Calculated properties

formula & space group & measured & method & result \\
\hline
Rb(ClO₄)Ne & F4̄3m, No. 216 & - & HSE06 & calculated least direct gap 7.71 eV \\
magnesium thioaluminate & I4̄, No. 82 & MgAl2S4 (Pnma): band gap = 4.33 eV (single crystal, 13 K, optical absorption) & HSEsol & calculated least direct gap 4.36 eV; density 2.25 g/cm³; energy above competing phases 37 meV/atom \\